Computed values

compound & symmetry & case & measured & theory & remark & result \\
\hline
indium gallium oxide InGaO3 & Cm & uniaxial strain ε = +1% along [001] & unstrained InGaO3 (P63/mmc): volume = 11.42 Å³/atom (diffraction) & PBEsol & - & average volume per atom 11.9 A^3/atom \\
vanadium gallium silicide V6GaSi & Pm-3 & (001)-plane biaxial strain: -4.5% & - & PBEsol & - & mass per unit volume 6.821 g/cm3; mean distance to the closest neighbouring atom 2.293 Å; min. Si–1NN distance 2.525 Å; longest Si–neighbour distance in the first coordination sphere 2.664 Å; relative change in the (001) interplanar spacing 4.566 % \\
hafnium zirconium niobium nitride HfZrNbN3 & P3m1 & uniaxial strain ε = +3% along [0001] & - & PBEsol & - & cell parameter a 3.132 Å; cell length c 7.995 Å; mass per unit volume 9.896 g/cm3; mean distance to the closest neighbouring atom 2.229 Å; min. N–1NN distance 2.217 Å; longest N–neighbour distance in the first coordination sphere 2.298 Å \\
silica & Imma & - & - & Tersoff (force field) & - & lowest zone-centre optic mode frequency (negative when imaginary) -194.6 cm⁻¹ \\
t-selenium & - & - & band gap = 1.74 eV (hexagonal, 300 K, direct) & HSE06 & - & calculated band-gap energy 1.62 eV \\
tantalum zirconium carbide TaZr2C3 & I4/mmm & in the TaZr2N3 lattice & - & revTPSS & - & D(E) averaged from about 0.2 eV below to about 0.2 eV above EF 0.228 states/eV per atom \\
rhodochrosite (manganese carbonate) & R-3c & (0001)-plane biaxial strain: -1% & - & PBE & - & net magnetization 0.00 Bohr magnetons per atom \\
GeSi2 & P-3m1 & (0001)-plane biaxial strain: +1.2% & - & PBEsol & - & cell parameter a 3.941 Å; cell length c 9.475 Å; mass per unit volume 3.357 g/cm3; mean distance to the closest neighbouring atom 2.369 Å; min. Si–1NN distance 2.350 Å; longest Si–neighbour distance in the first coordination sphere 2.407 Å \\
Y2FeAlO6 & Fm-3m & at 20 GPa & - & MACE-MPA-0 (machine-learned potential) & - & average volume per atom 10.0 A^3/atom \\
TiF2Br2 & Cmmm & (010)-plane biaxial strain: -0.8% & - & MACE-MPA-0+D3(BJ) (machine-learned potential) & - & average volume per atom 24.8 A^3/atom \\
In2GaYN4 & Pm & at 3 GPa & - & PBEsol & - & calculated band-gap energy 0.72 eV \\
lead zirconium tin oxide Pb2ZrSnO6 & R3m & - & - & SevenNet-l3i5 (machine-learned potential) & - & lowest zone-centre optic mode frequency (negative when imaginary) -94.06 cm⁻¹ \\
hafnium zirconium nitride HfZr4N5 & I4/m & uniaxial strain ∥ [001]: -1.5%, transverse dimensions constant & - & PBEsol & - & mean distance to the closest neighbouring atom 2.235 Å; min. N–1NN distance 2.235 Å; longest N–neighbour distance in the first coordination sphere 2.298 Å \\
RhNi5Cu2Al8 & Cmmm & - & - & PET-OMat-S (machine-learned potential) & - & average volume per atom 12.5 A^3/atom \\
chromium titanium niobium nitride CrTiNbN3 & P-3m1 & P-3m1 site ordering, fraction of unlike pairs = 33% & - & PBEsol & - & spin polarization near the Fermi level 3.19 % \\
Au4N3F3 & C2 & - & - & PET-MAD-S 1.6 (machine-learned potential) & - & average volume per atom 14.7 A^3/atom \\
titanium arsenide & P63/mmc & uniaxial strain ε = -1.5% along [1-100] & - & LDA & - & average volume per atom 16.3 A^3/atom \\
MoHfCN & R3m & - & - & PBEsol & - & formation energy from the elements -0.89 eV atom⁻¹ \\
lanthanum aluminum lutetium oxide La2AlLuO6 & Pm & - & - & PBE & - & formation energy from the elements -3.35 eV atom⁻¹ \\
GaAl3As3Sb & R3m & - & - & PBEsol & - & formation energy from the elements -0.29 eV atom⁻¹ \\
calcium zirconium titanium oxide Ca2ZrTiO6 & P4/mmm & - & - & PBEsol & - & average electron effective mass 0.57 m₀ \\
Ca2AuN & Fm-3m & - & - & WC & doubtful: the gap is so narrow that the bands may be inverted & harmonic mean of the directional hole effective masses 0.235 m₀ \\
HfSSe & P3m1 & -4.5% uniaxial strain along [0001] & - & GW (G0W0 from PBE) & - & calculated smallest direct gap 2.278 eV \\
CdGeCO & R3m & - & - & PBEsol & - & formation energy from the elements 0.37 eV atom⁻¹ \\
tungsten molybdenum chromium nitride W2MoCrN4 & Cm & (100)-plane biaxial strain: -1.5% & - & PET-OMat-S (machine-learned potential) & - & average volume per atom 9.5 A^3/atom \\
Lu2C2O7 & C2/m & - & - & optB88-vdW & doubtful & harmonic mean of the directional hole effective masses 2.041 m₀ \\
InGaSTe & Pm & (001)-plane biaxial strain: +1.6% & - & PBE & - & cell parameter a 6.208 Å; lattice parameter b 4.159 Å; cell length c 9.793 Å; mass per unit volume 4.523 g/cm3; mean distance to the closest neighbouring atom 2.557 Å; min. Ga–1NN distance 2.388 Å \\
CdHfO2Se & P4/mmm & - & - & PBEsol & - & D(E) averaged from about 0.2 eV below to about 0.2 eV above EF 0.226 states/eV per atom \\
FeCo2Pd & P4/mmm & - & - & MS2 & - & D(E) averaged from about 0.2 eV below to about 0.2 eV above EF 0.633 states/eV per atom; average Fermi velocity 4.635 10⁵ m/s; spin polarization near the Fermi level -52.98 %; maximum atom-resolved spin moment 2.946 μ_B \\
hawleyite (cadmium sulfide) & - & uniaxial strain ε = +1.5% along [111] & unstrained CdS (F-43m): a = 5.832 Å (X-ray diffraction); unstrained CdS (cubic, F-43m): density = 4.82 g/cm³ & PBE & - & cell parameter a 5.929 Å; mass per unit volume 4.606 g/cm3; mean distance to the closest neighbouring atom 2.565 Å; min. Cd–1NN distance 2.565 Å; longest Cd–neighbour distance in the first coordination sphere 2.573 Å; strain averaged over the two transverse directions -0.433 % \\
copper magnesium tin sulfide & P-3m1 & external pressure of 2 GPa & Cu2MgSnS4 (I-42m) at ambient pressure: band gap = 1.6 eV & AM05 & - & calculated band-gap energy 0.00 eV \\
cadmium metaarsenate & P-31m & in the MnAs2O6 lattice & - & PBE & - & mean distance to the closest neighbouring atom 1.896 Å; Cd-site bond length averaged over the 6 nearest neighbours 2.275 Å \\